Within PET-OMat-S (machine-learned potential), ordered SnS₁.₂₅Te₀.₇₅ (space group R3m) is found to have a bulk elastic modulus of 34 GPa.

The (001) face of RuNiSi₂ (space group P2₁) (9.1 Å film) was studied in PET-OMat-S (machine-learned potential), where its surface energy per unit area equals 1.81 J m⁻².

3R-molybdenum disulphide (space group R3m) was studied in DFT-LDA, where its calculated band gap equals 0.68 eV.

A sheet of CdGeSe3 (space group R3m) (1 layer) was studied in r2SCAN meta-GGA (remark: doubtful), where its E_vac − E_F equals 6.52 eV.

The (100) face of Al₃As₂Sb (space group Imm2) (4.1 Å film) was studied in HSE06 hybrid DFT, where its calculated band gap equals 2.49 eV.

Within rev-vdW-DF2, a Si-for-Ge substitution (next to 4 Ge) in ordered Sn₀.₃₇₅Ge₀.₆₂₅ (space group R3) (1 in 20) is found to have a density of states within about 0.4 eV of the Fermi energy of 0.395 states/eV per atom.

The (101̄0) face of TiCoSi (space group P6̄2m) (20.9 Å film) was studied in DFT (PBE), where its density of states within about 0.2 eV of the Fermi energy equals 0.878 states/eV per atom.

Within DFT (PBE), the (11-20) surface of AuCuSnBi (space group P3m1) (8.9 Å film) is found to have an E_vac − E_F of 4.37 eV.

A neutral La vacancy in LaAgF₄ (space group R3̄m) (24-atom cell, from the pure elements) was studied in DFT (PBEsol), where its E_form equals 12.37 eV.

AlGa7P7Sb (space group Cm) was studied in DFT (PBE), where its E_form equals -0.36 eV/atom.

Within TPSS, MgB₂TiO₆ (space group R3̄) is found to have a calculated largest energy gap near the Fermi level of 3.081 eV and a calculated energy gap between occupied and unoccupied states of 3.081 eV.

A neutral Al vacancy in ScAlSb2 (space group R3m) (28-atom cell, from the pure elements) was studied in PET-OMat-S (machine-learned potential), where its E_form equals 2.65 eV.

An atomically thin sheet of ordered Zr₀.₂₅Ti₀.₇₅Se₂ was studied in HSE06 hybrid DFT (remark: doubtful: the step to a band edge, which was taken from another method's bands, may not hold here), where its calculated band gap equals 0.00 eV.

The (11-20) surface of Cd2AsCl (space group P3m1) (9.0 Å film) was studied in DFT (PBE), where its mean distance to the closest neighbouring atom equals 2.592 Å, its distance between the top and bottom atomic planes of the slab equals 7.859 Å and its minimum atomic pair distance r_min equals 2.542 Å.

A Na-for-Hf substitution in HfNb₂CN₂ (space group P3̄m1) (1 in 4) was studied in DFT (PBEsol), where its density of states within about 0.4 eV of the Fermi energy equals 0.280 states/eV per atom.

Within DFT (PBEsol), ordered Cd₀.₅Zn₀.₅In₂O₄ (space group F4̄3m) is found to have a calculated largest energy gap near the Fermi level of 1.058 eV and a calculated energy gap between occupied and unoccupied states of 1.058 eV.

Within DFT (PBEsol), the (010) face of WSiGe (space group Pmmn) (16.0 Å film) is found to have a mean distance to the closest neighbouring atom of 2.606 Å, a distance between the top and bottom atomic planes of the slab of 14.95 Å and a minimum atomic pair distance r_min of 2.503 Å.

When Cs3Sb2Br9 (P-3m1) is measured, the volume is 37.80 Å³/atom (diffraction). Within MACE-MPA-0 (machine-learned potential), cesium antimony bromide (space group P3̄m1) is found to have a volume per atom of 40.9 A^3/atom.

Within PBE+D3(BJ), In6Se5S (space group Cm) is found to have an E_form of -0.49 eV/atom.

BaSnS₂ (space group P2₁/c) was studied in DFT-LDA, where its minimum atomic pair distance r_min equals 2.508 Å.

The (112̄0) face of GaAlNAs (space group P3m1) (3.5 Å film) was studied in DFT-LDA, where its IP equals 5.43 eV.

Si2CGe (space group I-42d) was studied in DFT-LDA (remark: doubtful: it includes the strain energy of another functional's geometry), where its E_form equals 0.10 eV/atom.

The (112̄0) face of InGaO₃ (space group R3c) (5.3 Å film) was studied in DFT (PBEsol), where its CBM depth below vacuum equals 5.42 eV.

Experimentally, Ta (Im-3m) has a work function of 4.15 eV (single crystal, (001) face). The (001) surface of Ta (space group Pm-3n) (3.3 Å film) was studied in PBE+rVV10L, where its E_vac − E_F equals 4.36 eV.

ordered Sn₀.₅Si₀.₅O₂ (space group C2) was studied in DFT (PBE), where its hole effective mass (harmonic mean over directions) equals 2.259 m0.

TiMg (space group Pm3̄m) was studied in PET-OMat-S (machine-learned potential), where its volume per atom equals 18.8 A^3/atom.

Within DFT (PBE), the (111) face of vacancy-ordered double perovskite cesium hexachloroplumbate(IV) (6.3 Å film) is found to have a mean distance to the closest neighbouring atom of 2.816 Å, a distance between the top and bottom atomic planes of the slab of 2.943 Å and a minimum atomic pair distance r_min of 2.579 Å.

Experiment gives MgZn2O3 (alloy, P63mc) a band gap of 3.99 eV (film, optical transmission). A neutral Zn vacancy (site 2 of 2) in MgZn₂O₃ (space group P2₁) (24-atom cell) was studied in B3LYP, where its calculated largest energy gap near the Fermi level equals 2.087 eV, its calculated energy gap between occupied and unoccupied states equals 0.000 eV, its net spin magnetic moment per cell equals 2 μB and its maximum local spin moment equals 0.477 μB.

As measured, SnF2 (monoclinic, C2/c) has a density of 4.85 g/cm³. Within DFT (PBEsol), γ-stannous fluoride is found to have a unit cell dimension a of 5.050 Å, a lattice parameter c of 8.247 Å, a crystal density of 4.950 g/cc, a mean distance to the closest neighbouring atom of 2.107 Å and a minimum atomic pair distance r_min of 2.107 Å.

In experiments on BN (cubic, F-43m), the electron affinity is -0.3 eV. Within DFT-LDA, an atomically thin sheet of boron nitride (space group P6̄m2) (2 layers) (remark: doubtful) is found to have a CBM depth below vacuum of 1.92 eV.

A neutral Al vacancy (site 1 of 6) in Al₆N₅P (space group Cm) (36-atom cell, from the pure elements) was studied in r2SCAN meta-GGA, where its E_form equals 2.02 eV.

Within DFT (PBE), an atomically thin sheet of CdFeCl₄ (space group C2/m) (2 layers) is found to have a density of states within about 0.2 eV of the Fermi energy of 0.638 states/eV per atom, a spin polarisation of the electronic states near the Fermi level of -100 % and a maximum local spin moment of 3.418 μB.